Simulation summary

At the DFT (LDA) level, the (11-20) surface of Sn2GeSi (R3m) (4.2 Å film, hydrogen-capped) shows an ionization potential of 5.11 eV. At the PBE+D3(BJ) level, a sheet of HfSSe (P21/m) (2 layers) shows an ionization potential of 5.76 eV. At the PBE+D3(BJ) level, the Hg1 Se2 Zn1 (11-20) surface (P3m1) (8.5 Å film) shows an ionization potential of 5.66 eV. According to PBE+D3(BJ), the (100) surface of AgLiS (Cmcm) (9.0 Å film) has an ionization potential of 5.14 eV. At the SCAN level, the (001) surface of AgReO4 (I41/a) (5.7 Å film) shows an ionization potential of 7.35 eV. According to rev-vdW-DF2, V_Se⁰ (site 2 of 4) in a sheet of Ge1 Sb2 Se4 (28-atom cell) (remark: doubtful) has an ionization potential of 4.99 eV. According to DFT (PBE), a two-dimensional (2D) nanosheet of Te2 W1 has an ionization potential of 4.69 eV. As measured, the (110) surface of InSb (F-43m) has an ionisation energy of 4.77 eV (single crystal, (110) face, photoelectric threshold). At the DFT (PBE) level, the InSb-I (110) surface (9.4 Å film) shows an ionization potential of 4.57 eV. At the DFT (PBE) level, the (11-20) surface of InAlCO (P3m1) (3.4 Å film) shows an ionization potential of 4.96 eV. In the lab, GaTe (C2/m) shows an ionisation energy of 4.95 eV. According to PBE+D3(BJ), a two-dimensional (2D) nanosheet of hexagonal GaTe (P63/mmc) (3 layers) has an ionization potential of 4.70 eV. According to DFT (LDA), a sheet of PbF4 (I4/mmm) (2 layers) has an ionization potential of 10.90 eV. At the PBE0@PBE level, the (11-20) surface of CaCd2P2 (P-3m1) (6.5 Å film) shows an ionization potential of 5.18 eV. According to DFT (LDA), the Pb1 S1 Sn1 Te1 (11-20) surface (R3m) (4.4 Å film) has an ionization potential of 4.91 eV. At the DFT (PBEsol) level, the F1 Hf1 N1 (100) surface (Pmn21) (6.6 Å film) shows an ionization potential of 4.93 eV. According to DFT (LDA), a two-dimensional (2D) nanosheet of Mo2 S3 Se1 (Cm) (1 layer) (remark: doubtful) has an ionization potential of 6.25 eV. According to DFT (PBE), a two-dimensional (2D) nanosheet of S2 Se4 Sn3 (C2/m) (1 layer) has an ionization potential of 5.83 eV. At the DFT (PBEsol) level, the N1 Na1 O2 (100) surface (Imm2) (8.9 Å film) shows an ionization potential of 5.45 eV. At the HSE06@PBE level, a two-dimensional (2D) nanosheet of C1 Ge1 (P63/mmc) (4 layers) shows an ionization potential of 5.34 eV. According to DFT (PBE), the (110) surface of zinc-blende SiGe (F-43m) (9.8 Å film, hydrogen-capped) has an ionization potential of 4.59 eV. According to r2SCAN+rVV10, the C (111) surface (Fd-3m) (4.1 Å film, hydrogen-capped) has an ionization potential of 4.17 eV. At the DFT (PBE) level, the (11-20) surface of CdZn4S3Te2 (R3m) (6.2 Å film) shows an ionization potential of 5.64 eV. According to DFT (PBEsol), the 2H-AlP (10-10) surface (13.5 Å film) has an ionization potential of 5.59 eV. According to DFT (r2SCAN), the As1 Ga3 Sb2 (010) surface (Imm2) (19.0 Å film) has an ionization potential of 4.74 eV. According to DFT (PBEsol), the Cu2 In1 O4 Sc1 (010) surface (C2/m) (6.5 Å film) has an ionization potential of 4.67 eV. At the rev-vdW-DF2 level, a two-dimensional (2D) nanosheet of O1 S1 Zr1 (P3m1) (2 layers) (remark: doubtful) shows an ionization potential of 3.39 eV. According to revPBE, a (001) film of RbBH4 (about 10 Å thick (on the ordered crystal's own axes)) has an ionization potential of 6.46 eV. At the DFT (PBEsol) level, a sheet of MgTiO3 shows an ionization potential of 5.19 eV. According to revPBE+D3(BJ), a sheet of SnGeS2Se2 (Pm) (3 layers) (remark: doubtful) has an ionization potential of 5.40 eV. Experimentally, the (110) surface of AlSb (F-43m) has an ionisation energy of 5.22 eV ((110) face). At the hybrid DFT (HSE06) level, the B3 AlSb (110) surface (15.2 Å film) shows an ionization potential of 5.26 eV. According to optB88-vdW, a two-dimensional (2D) nanosheet of CdI2-type HfS2 (4 layers) has an ionization potential of 6.55 eV. At the DFT (PBEsol) level, the As1 In4 P2 Sb1 (010) surface (Cm) (4.3 Å film) shows an ionization potential of 5.16 eV. At the WC level, the Hg1 Mg3 S3 Se1 (11-20) surface (P3m1) (4.1 Å film) shows an ionization potential of 5.93 eV.